ordered W0.375Mo0.625N (No. 164), under 6 GPa
functional: r2SCAN meta-GGA
lattice parameter along the a axis: 2.835 angstrom
lattice parameter c: 22.86 angstrom
mass per unit volume: 11.94 g cm⁻³
mean nearest-neighbour (NN) spacing: 2.148 angstrom
shortest center-to-vertex distance in the Mo coordination polyhedron: 2.136 angstrom
distance from molybdenum to the furthest atom in its first coordination sphere: 2.239 angstrom

delta-WN (No. 187), +2.4% (0001) biaxial strain, out-of-plane dimension fixed
functional: PBE+SOC
computed band gap: 0.00 eV

MoSSe, free-standing 2D crystal, +0.75% in-plane uniaxial strain perpendicular to the shortest lattice vector
functional: DFT (PBE)
remark: doubtful
harmonic mean of the directional hole effective masses: 4.059 m_e

IrTiSi (No. 62)
functional: DFT (PBEsol)
atomic volume: 14.3 A^3/atom

WS2 (No. 194), under biaxial strain of +1.5% in the (0001) plane
functional: HSE06@PBE
computed band gap: 1.33 eV
experiment: unstrained WS2 (P63/mmc): band gap 1.4 eV (indirect, bulk)

CoRuMoTi3 (No. 99)
functional: MACE-MPA-0 (machine-learned potential)
incompressibility: 178 GPa

MoWTiC2 (No. 160)
functional: r2SCAN meta-GGA
lattice parameter along the a axis: 3.024 angstrom
lattice parameter c: 22.13 angstrom
mass per unit volume: 9.999 g cm⁻³
mean nearest-neighbour (NN) spacing: 2.119 angstrom

Fe3Mn (No. 187)
functional: AM05
remark: doubtful: it includes the strain energy of another functional's geometry
relative energy E_rel (reference: Cmmm structure): -92.85 meV atom⁻¹

Al2In5PAs6 (No. 44), under biaxial strain of -1% in the (001) plane
functional: LAK
computed min. direct gap: 1.256 eV

HfSiO4 (No. 186)
functional: DFT (PBEsol)
remark: doubtful: it includes the strain energy of another functional's geometry
ΔHf: -2.98 eV/atom
experiment: HfSiO4 (I41/amd): formation enthalpy -2050 kJ/mol (powder, 298 K, drop solution calorimetry)

SnMnAg2O4 (No. 7)
functional: PBE+U
atomic volume: 16.2 A^3/atom

SnSe, free-standing 2D crystal, both in-plane lattice constants changed by +1%
functional: WC
computed band gap: 0.80 eV

Au3Ag5 (Pm), -2% uniaxial strain along [100]
functional: EAM (force field)
energy difference ΔE with respect to the unstrained lattice: 1.548 meV atom⁻¹
uniaxial stress (tension positive): -1.454 GPa

WSeTe (No. 187), under biaxial strain of -0.75% in the (0001) plane
functional: PBE+D3(BJ)
electron effective mass: 0.38 m_e

ScGaO3 (R32), +1.2% biaxial strain in the (0001) plane
functional: DFT-LDA
computed min. direct gap: 3.329 eV

BaCaFeNbO6 (F-43m), on the lattice of SrCaFeNbO6
functional: HSE06 hybrid DFT
largest local spin magnetic moment μ_spin: 4.054 Bohr magnetons

IrRuNi2Si4 (Pm)
functional: DFT (PBE)
D(E) averaged from about 0.2 eV below to about 0.2 eV above EF: 0.395 states/eV per atom

ordered Sn0.375Ge0.375Si0.25 (No. 156), under 3 GPa
functional: DFT (PBE)
atomic volume: 25.8 A^3/atom

D023 Al3Hf, under 2.5 GPa
functional: r2SCAN meta-GGA
atomic volume: 16.5 A^3/atom

VGe2 (No. 62)
functional: MACE-MPA-0 (machine-learned potential)
ΔHf: -0.12 eV/atom

ordered Na0.5Li0.5NbO3 (No. 146), +3% uniaxial strain parallel to [0001]
functional: DFT-LDA
remark: doubtful: the result may have an error that comes from the set-up or the analysis
electron effective mass: 1.55 m_e

Li2H2OSe (Pm)
functional: PBE0@PBE
computed band gap: 3.76 eV

ReHfS2Se2 (No. 156), +3% (0001) biaxial strain, out-of-plane dimension fixed
functional: PBE+D3(BJ)
D(E) averaged from about 0.2 eV below to about 0.2 eV above EF: 0.501 states/eV per atom
energy difference ΔE with respect to the unstrained lattice: 23.46 meV atom⁻¹
mean biaxial stress (tension positive): 5.983 GPa

Ni2Pt3CoFe2 (No. 25), +2.25% shear deformation between [001] and [010]
functional: EAM (force field)
energy difference ΔE with respect to the unstrained lattice: 1.677 meV atom⁻¹
shear stress component: 1.957 GPa

MnTiPb2O6 (No. 123)
functional: DFT (PBEsol)
atomic volume: 11.6 A^3/atom

ordered W0.5Mo0.5SSe (No. 156)
functional: TPSS
remark: doubtful: it includes the strain energy of another functional's geometry
ΔHf: -0.71 eV/atom

CeTe (Fm-3m)
functional: DFT (PBEsol)
remark: without LO-TO splitting
ω_max(Γ): 167 cm⁻¹

Ni6PtMn (No. 123), +1% uniaxial strain parallel to [110]
functional: DFT (PBEsol)
total magnetic moment per atom: 0.83 μB per atom

Zr2TiNiSi4 (Pm), -3% uniaxial strain along [010]
functional: r2SCAN meta-GGA
atomic volume: 15.3 A^3/atom

ZrAg5Sn2 (Pmm2)
functional: r2SCAN meta-GGA
atomic volume: 19.6 A^3/atom

TlZn3PAs2 (No. 187), under biaxial strain of +1% in the (0001) plane
functional: DFT (PBEsol)
atomic volume: 21.3 A^3/atom

In2O3 (No. 12)
functional: HSE06 hybrid DFT
computed band gap: 2.05 eV
experiment: In2O3 (cubic, Ia-3): band gap 2.8 eV